Calculated properties

Calculations on SiGe in P-4m2 with Tersoff (force field) yield a cell volume per atom of 21.3 Å^3/atom. With DFT-r2SCAN, we obtain for cubic ScMnCo₄ in F4̄3m (with the lattice vectors of YMnCo₄) a net magnetic moment μ of 1.73 Bohr magnetons per atom. Calculations on rhombohedral ordered Sc₀.₅Al₀.₅N in R3̄m (under uniaxial strain of -2.4% in the [112̄0] direction) with PET-OMAD-S (machine-learned potential) yield a cell volume per atom of 9.6 Å^3/atom. In the lab, unstrained Si3N4 (P63/m) shows a highest zone-centre phonon of 1047 cm⁻¹ (Raman). With DFT-PBEsol, we obtain for β-trisilicon tetranitride (under +2.25% shear between [0001] and [112̄0]) (remark: without LO-TO splitting) a highest-frequency Γ mode without LO–TO splitting of 1040 cm^-1. With r²SCAN+D3(BJ), we obtain for monoclinic La₃HF₂Cl₆ in Cm a calculated bandgap energy of 4.52 eV. With r²SCAN+rVV10, we obtain for TiRhCoNi in Pmmm a cell volume per atom of 12.4 Å^3/atom. With PBEsol+SOC, we obtain for tetragonal RhPd₃Zn₄ in P4/mmm a DOS near E_F (about ±0.2 eV) of 0.234 states/eV per atom. Calculations on cubic Ca₃Mg in Pm3̄m with r²SCAN-L (remark: doubtful) yield a Fermi-surface average of v_F of 3.536 10⁵ m/s. With DFT-r2SCAN, we obtain for orthorhombic GaO (gallium(II) oxide) in Immm a cell volume per atom of 13.5 Å^3/atom. Calculations on rhombohedral RbCO₃ in R3̄c with HISS yield a minimum optical phonon frequency ω_min at the Γ point (imaginary modes negative) of 40.37 cm^-1. Calculations on cubic RuCo₂Ga in Fm3̄m with DFT (LDA) yield a ΔH_f of 0.03 eV/atom. With SCAN, we obtain for ZnCdSe2 in P4/mmm a DOS near E_F (about ±0.2 eV) of 0.271 states/eV per atom and a Fermi-surface average of v_F of 3.549 10⁵ m/s.